Calculated properties

| compound | symmetry | experimental value | functional | remark | result |
|---|---|---|---|---|---|
| geikielite (MgTiO₃) | R3̄, rhombohedral | highest zone-centre phonon = 714 cm⁻¹ (powder, 293 K, Raman spectroscopy) | r2SCANh | without LO-TO splitting | highest zone-center phonon 729 cm-1 |
| orthorhombic YFeO3 | Pnma | - | r2SCAN+D4 | with HSE06's ε∞ | highest phonon at Γ with LO-TO splitting 694 cm⁻¹ |
| cubic NH₄Cl | P4̄3m, cubic | - | DFT-LDA | - | isotropic shear modulus 17.7 GPa; isotropic Young's modulus 45.7 GPa; isotropic Poisson's ratio 0.287; elastic constant C11 55.8 GPa; elastic constant C12 25.6 GPa; elastic constant C13 25.6 GPa |
| B20 CoSi | P213 | - | revTPSS | - | spin moment of Co 0.00 μB |
| calcium oxide (CaO) | - | refractive index = 1.838 (cubic, at 589 nm, 298 K) | revPBE | of the electrons alone, at long wavelengths | refractive index 1.94; birefringence 0.000 |
| CoBr2 | P-3m1 | - | r2SCAN+U+rVV10 | - | volume 25 Å³/atom |
| tetragonal LuNi₂B₂C | I4/mmm, tetragonal | - | revPBE+D3 | - | volume 10 Å³/atom |
| zinc-blende CuCl | F-43m | zone-centre TO phonon = 172 cm⁻¹ (zincblende) | B3LYP | - | TO phonon at Γ 124 cm⁻¹ |
| rock-salt NaI | - | formation enthalpy = -287.9 kJ/mol (298 K, thermochemical table) | LAK | - | formation energy -1.4 eV/atom |
| cubic magnesium silicide (Mg₂Si) | Fm3̄m, cubic | volume = 21.22 Å³/atom (diffraction) | DFT (PBEsol) | - | volume 21 Å³/atom |
| cubic mercury chromium sulfide (HgCr₂S₄) | Fd3̄m, cubic | - | BEEF-vdW | - | volume 20 Å³/atom |
| orthorhombic PbFeO(BO₃) | Pnma, orthorhombic | a = 7.009, b = 5.941, c = 8.334 Å (X-ray diffraction, on the paper's own axes) | optB86b-vdW | - | lattice constant a 6.565 Å; lattice constant b 5.927 Å; lattice constant c 8.793 Å |
| ilmenite NiTiO₃ | - | volume = 10.11 Å³/atom (diffraction) | revTPSS | - | volume 10 Å³/atom |
| Cs2SO4 | Pnma | - | hybrid DFT (HSE06) | - | calculated least direct gap 6.84 eV |
| skutterudite CoAs₃ | - | band gap = 0.25 eV (skutterudite, approximate) | r2SCAN0 | - | calculated band gap 1.2 eV |
| zinc selenide (ZnSe) | - | band gap = 2.7 eV (zincblende, 298 K) | B3LYP | - | calculated band gap 2.3 eV |